First-principles data

DFT (PBEsol) run on Cu2GeS2Se in Imm2, +1% biaxial strain in the (001) plane (remark: without LO-TO splitting) finished: highest phonon wavenumber at q = 0 (without LO–TO splitting) = 370 1/cm
LDA+SOC run on KRbNaInF₆ in F4̄3m finished: Hill-averaged shear modulus GH = 26.96 GPa, Young's modulus (Voigt–Reuss–Hill average) = 69.20 GPa, maximum zone-centre vibrational frequency of the computational cell = 541.9 1/cm, Poisson's ratio (Voigt–Reuss–Hill average) = 0.283, longitudinal wave speed cL in a polycrystal = 4.609 km/s, shear sound speed (polycrystalline) = 2.534 km/s
DFT (PBEsol) run on MgNi₂Si₂ in I4/mmm finished: density of states within about 0.2 eV of the Fermi energy = 0.491 states/eV per atom, Hill-averaged shear modulus GH = 28.85 GPa, Young's modulus (Voigt–Reuss–Hill average) = 80.65 GPa, elastic tensor component C11 = 177.8 GPa, elastic tensor component C12 = 82.93 GPa, elastic tensor component C13 = 116.6 GPa
MS-B86bl run on NbNiIrPt in Pmmm finished: density of states within about 0.2 eV of the Fermi energy = 0.374 states/eV per atom, Fermi-surface average of vF = 3.547 10⁵ m/s
r²SCAN+rVV10 run on TaNb₃P₂N₂ in Cm finished: formation energy = -0.98 eV/atom
TM run on Ru₂CuAl in Pmmm finished: cell volume per atom = 12.9 A^3/atom
vdW-DF-cx run on BaScAgSe₃ in Cmcm (remark: doubtful: it includes the strain energy of another functional's geometry) finished: formation energy = -1.47 eV/atom
DFT (r2SCAN) run on Ca₃SSe₂ in Immm (remark: without LO-TO splitting) finished: highest phonon wavenumber at q = 0 (without LO–TO splitting) = 230 1/cm
hybrid DFT (HSE06) run on LaRu₂SiAs in I4mm, -0.5% biaxial strain parallel to (001) finished: minimum optical phonon frequency ω_min at the Γ point (imaginary modes negative) = 122.3 1/cm
PET-OMat-S (machine-learned potential) run on Y2TiNbGe2 in P-4m2 finished: bulk modulus B0 = 86 GPa
MACE-MPA-0+D3(BJ) (machine-learned potential) run on H₂InI₅ in P1 finished: formation energy = -0.55 eV/atom
DFT (r2SCAN) run on Ca₄AsSeSCl in I4̄m2, uniaxial strain ∥ [100]: +1%, transverse dimensions constant finished: strain energy Es = 0.880 meV per atom, uniaxial tensile stress (negative in compression) = 1.096 GPa
DFT (PBEsol) run on MgY₂ScP in P4/mmm (remark: without LO-TO splitting) finished: highest phonon wavenumber at q = 0 (without LO–TO splitting) = 461 1/cm
hybrid DFT (HSE06) run on Zn₂SnGeN₄ in I4̄ finished: formation energy = -0.10 eV/atom
GW (G0W0 from r²SCAN) run on fergusonite YNbO₄ in C2/c finished: theoretical smallest valence-to-conduction band gap at the same k-point = 5.600 eV; vs measured: band gap = 4.56 eV (monoclinic fergusonite, powder, 300 K, diffuse reflectance)
vdW-DF2 run on TiSTe in C2/m finished: minimum optical phonon frequency ω_min at the Γ point (imaginary modes negative) = -75.86 1/cm
RPA@r²SCAN run on NbRhNi in P6₃/mmc (remark: doubtful: it includes the strain energy of another functional's geometry) finished: formation energy = -0.34 eV/atom
SevenNet-l3i5 (machine-learned potential) run on AlB2P2Sb in P3m1 finished: formation energy = -0.04 eV/atom
rVV10 run on Mg₂CdI₆ in C2/m finished: cell volume per atom = 35.5 A^3/atom
hybrid DFT (HSE06) run on Ba₂InO₄ in I4/mmm finished: cell volume per atom = 16.8 A^3/atom
sX-LDA run on HfZrPtSe6 in P3m1, -0.5% biaxial strain in the (0001) plane (remark: doubtful: the gap is so narrow that the bands may be crossed or inverted) finished: theoretical band gap = 0.09 eV
DFT (r2SCAN) run on ZrSi2Ge in I4/mmm finished: theoretical band gap = 0.00 eV
DFT (PBEsol) run on D03 Fe₃Ge finished: cell volume per atom = 11.2 A^3/atom; vs measured: Fe3Ge (P63/mmc): volume = 12.21 Å³/atom (diffraction)
DFT (LDA) run on La₂YCd in P4/mmm finished: Fermi-surface average of vF = 2.617 10⁵ m/s
DFT (r2SCAN) run on Co₂NiAl₃ in C2/m finished: minimum optical phonon frequency ω_min at the Γ point (imaginary modes negative) = 167.7 1/cm
DFT (PBEsol) run on LaPbSOCl in Pm finished: maximum zone-centre vibrational frequency of the computational cell = 432.1 1/cm
DFT (PBEsol) run on TiO₂-II in Pbcn, [001], [100] shear strain component = +5.4% finished: strain energy Es = 11.13 meV per atom, τ = 6.486 GPa
DFT (PBEsol) run on Ti₂V₂C₃N in Cmmm finished: Debye temperature ΘD from the average sound velocity = 956.4 K
DFT (r2SCAN) run on SrCuIn2Sn in I4mm, on the lattice of SrAgIn2Sn finished: phonon-limited in-plane resistivity ρab at room temperature = 10.97 μΩ cm, phonon-induced electrical resistivity in the c direction at room temperature = 49.28 μΩ cm, total EPC strength λ = 0.221, electron MFP at room temperature = 20.43 nm
SevenNet-0 (machine-learned potential) run on Y₄Hf₃ZrSb₄ in C2/m finished: formation energy = -0.78 eV/atom
r²SCAN+D4 run on NaSrZnBi in Imm2 finished: theoretical band gap = 0.45 eV
PET-MAD-S 1.6 (machine-learned potential) run on Sc2GaC in R3m finished: bulk modulus B0 = 80 GPa